First-principles data

HSE predicts that Nd3IrO7 in Pm (remark: 4f levels left out) has a computed band-gap energy of 1.4 eV.

r²SCAN gives Ti6NbSb in Amm2 an E_f of -0.2 eV atom⁻¹.

r2SCAN+rVV10 gives Au4InBi2Sb in #139 (remark: metallic, and in good metals electrons carry most of the heat) a B/G ratio of 5.26, a longitudinal speed of sound of 2.93 km s⁻¹, a transverse sound velocity of 1.14 km s⁻¹, an average acoustic velocity of 1.29 km s⁻¹, a ΘD of 134 K and a minimal lattice thermal conductivity (k_min) of 0.35 W m-1 K-1.

r2SCAN shifted to the HSE06 gap gives AgCuSc2O4 in #187 a long-wavelength refractive index of 2.21, a high-frequency dielectric constant ε∞ of 4.89, a 589 nm refractive index of 2.31, an optical birefringence (λ → ∞) of 0.119, a birefringence value (Δn) at λ = 589 nm of 0.151 and an Abbe number (νd) of 15.

r²SCAN gives Ti2CoPt2CuAl2 in P-4m2 an elastic shear modulus of 65.7 GPa, a modulus of elasticity in tension of 176 GPa, a lateral contraction ratio ν of 0.34, a ρ_calc of 9.73 g/cm³, a B of 184 GPa and an AU of 2.6.

r²SCAN gives ZrTi5Zn4 in #123 a Zr 4d projected DOS at the Fermi level (states/eV per Zr atom) of 0.53, a Ti 3d projected DOS at the Fermi level (states/eV per Ti atom) of 0.78 and a Zn 3d projected DOS at the Fermi level (states/eV per Zn atom) of 0.009.

r²SCAN gives Hf2PdZn2 in #127 a Zn–Zn nearest-neighbor distance of 2.46 Å, a Pd–Zn nearest-neighbor distance of 2.62 Å and a Hf–Zn nearest-neighbor distance of 2.69 Å.

r2SCAN+rVV10 gives TlAcTiS4 in #11 a Ti–S nearest-neighbor distance of 2.24 Å, an Ac–S nearest-neighbor distance of 2.99 Å and a Tl–S nearest-neighbor distance of 3.19 Å.

r2SCAN+U predicts that AgW(PO4)2 in #12 has an E above hull of 29 meV atom⁻¹ and a ρ_calc of 4.66 g/cm³.

r²SCAN predicts that LaSc5Al4 in #123 has a principal component of the electric field gradient at the lanthanum site of -15.2 ×10²¹ V/m², an asymmetry parameter η of the La EFG tensor of 0.00, a magnitude of the La quadrupole coupling constant of 75.6 MHz and a highest-frequency La NQR line of 16.2 MHz.

r²SCAN gives La2MnN3 in #1 a N 2p orbital occupancy per atom of 4.0 and a nitrogen 2p band centre (filled states only, Fermi level at zero) of -3.29 eV.

r²SCAN predicts that La3Mg3PtAu2 in #189 has a volume-specific absorption cross-section σ_abs/V of a small sphere in H₂O (400–700 nm) of 27 μm²/μm³ and a volume-specific absorption cross-section σ_abs/V of a small sphere in H₂O (700–1350 nm) of 6.0 μm²/μm³.

r2SCAN+U gives Ba2FeScO5 in P21/m an O 2p orbital occupancy per atom of 5.2 and a mean energy of the filled oxygen 2p states measured from the valence band edge of -2.02 eV.

r²SCAN predicts that BaZnSn in #194 has a dip position in the reflection spectrum of 500 nm and a reflectance R(λ_dip) of 34 %.

r²SCAN predicts that ZrZn2Al5 in #139 has a magnitude of the Zn quadrupole coupling constant of 3.06 MHz and a highest-frequency Zn NQR line of 0.918 MHz.

r²SCAN predicts that YFe4Al8 in #139 has an avg. Bader charge (Y) of 1.55 e, an avg. Bader charge (Fe) of -1.93 e and an avg. Bader charge (Al) of 0.77 e.

r2SCAN shifted to the HSE06 gap gives K2AgAlH6 in I4/mmm a long-wavelength refractive index of 2.09, a high-frequency dielectric constant ε∞ of 4.38, a 589 nm refractive index of 2.35, an optical birefringence (λ → ∞) of 0.006, a birefringence value (Δn) at λ = 589 nm of 0.022 and a direct absorption onset at α = 1 μm⁻¹ of 2.23 eV.

r2SCAN+rVV10 gives Ba2CdBiAs in #36 an E_f of -1.1 eV atom⁻¹.

r²SCAN predicts that K2Co2PdSe4 in Fmmm has an E above hull of 66 meV atom⁻¹, a cohesive energy Ec of 3.50 eV atom⁻¹ and a ρ_calc of 4.69 g/cm³.

r2SCAN+U predicts that O3-sodium chromite in #166 has a compression modulus of 137 GPa.

r²SCAN predicts that Mg3Cu4 in #139 has a spectral width of the indefinite-permittivity range of 0.00 eV and a ⟨ε2^inter⟩ (800–2500 nm) of 24.

r²SCAN gives Fe3Ga in #71 an average volume per atom of 12 Å3/atom. Experimentally, Fe3Ga (Pm-3m) has a volume of 12.67 Å³/atom (diffraction).

r²SCAN gives CaMgGe in #129 an effective mass of conduction electrons within the a–b plane of 0.42 m_0 and an electron effective mass along the c axis of 0.67 m_0.

r²SCAN gives YbNi2P2 in #139 an interband ε2 at 0.5 eV of 38, an interband ε2 at 0.75 eV of 39, an interband ε2 at 1 eV of 25, an interband ε2 at 1.25 eV of 17, an interband ε2 at 1.5 eV of 14 and an interband ε2 at 2 eV of 14.

r²SCAN gives Ag2Au8Ge in #123 an Ag 4d projected DOS at the Fermi level (states/eV per Ag atom) of 0.046, an Au 5d projected DOS at the Fermi level (states/eV per Au atom) of 0.094, a Ge 4s projected DOS at the Fermi level (states/eV per Ge atom) of 0.093 and a Ge 4p projected DOS at the Fermi level (states/eV per Ge atom) of 0.54.

r2SCAN+U gives Ba2NiTeO6 in #166 a ρ_calc of 6.61 g/cm³.

r²SCAN gives TiMnRh2 in #123 an E_f of -0.7 eV atom⁻¹.

r2SCAN+rVV10 predicts that GeAsP in #1 has a mean atoms-in-molecules (AIM) basin volume for Ge of 20.6 Å3, a mean atoms-in-molecules (AIM) basin volume for As of 24.1 Å3 and a mean atoms-in-molecules (AIM) basin volume for P of 22.2 Å3.

r²SCAN predicts that V6Mo5Sn in #71 has a ħω_p (intraband, unscreened) of 3.47 eV, a lowest unscreened intraband plasma energy over electric-field directions of 3.34 eV, a lowest plasmon excitation energy of 22.31 eV, a plasmonic quality factor −ε1/ε2 at 633 nm of 0.06, a solar absorptance of an opaque sample of 36 % and a daylight transmission at 10 nm thickness of 15 %.

r2SCAN+rVV10 predicts that CsGeTaS5 in P-1 has a magnitude of the Ge quadrupole coupling constant of 26.9 MHz, a highest-frequency Ge NQR line of 4.35 MHz, a principal component of the electric field gradient at the tantalum site of 7.56 ×10²¹ V/m², an asymmetry parameter η of the Ta EFG tensor of 0.81, a magnitude of the Ta quadrupole coupling constant of 580 MHz and a highest-frequency Ta NQR line of 116 MHz.

r²SCAN gives YCu2GaAl in P4/nmm a compression modulus of 105 GPa.

r²SCAN predicts that Sc4CuC2S in #187 has a reflectance at 450 nm of 51 %, a reflectance at 550 nm of 47 %, a reflectance at 633 nm of 44 % and a reflectance at 650 nm of 43 %.